Calculated properties

Crystal  Symmetry  Case  Theory  Remark  Result  experimental value
Al₂GaY  P4/mmm, no. 123  -  DFT-r2SCAN  -  near-Fermi-level density of states (DOS, window half-width ≈ 0.2 eV) 0.364 states/eV per atom; direction-averaged ωp 6.306 eV; Drude plasma frequency for light polarized in the basal plane 6.252 eV; Drude ħω_p (c-axis component) 6.412 eV; orientationally averaged ρλ figure of merit 12.06 10⁻¹⁶ Ω m²; in-plane ρλ product 12.40 10⁻¹⁶ Ω m²  -
Mo₆W  R-3m, no. 166  -  r2SCAN+D3(BJ)  -  near-Fermi-level density of states (DOS, window half-width ≈ 0.2 eV) 0.541 states/eV per atom  -
NaAsSe₃  C2/m, no. 12  -  PET-OMat-S (machine-learned potential)  doubtful: it relaxed to a cell whose proportions differ from the given one's by over 8%; without LO-TO splitting  top zone-centre optical mode 258 cm-1  -
ZnYNS  R-3m, no. 166  -  rVV10  without LO-TO splitting  top zone-centre optical mode 414 cm-1  -
Ba₃GeN  Pm-3m, no. 221  -  vdW-DF2  -  lowest optical-branch frequency at the BZ center (negative for an imaginary mode) 17.71 cm-1  -
AlB2P2As  I-4m2  -  GW (G0W0@r2SCAN)  -  calculated Eg (direct) 1.575 eV  -
SnPb₂SrO  P4/mmm, no. 123  on the lattice of Ba2SrSnO  WC  doubtful  near-Fermi-level density of states (DOS, window half-width ≈ 0.2 eV) 0.288 states/eV per atom  -
Ti  Fm-3m  -  DFT-PBEsol  -  cell volume per atom 16.6 Å3/atom  Ti (P63/mmc): volume = 17.66 Å³/atom (diffraction)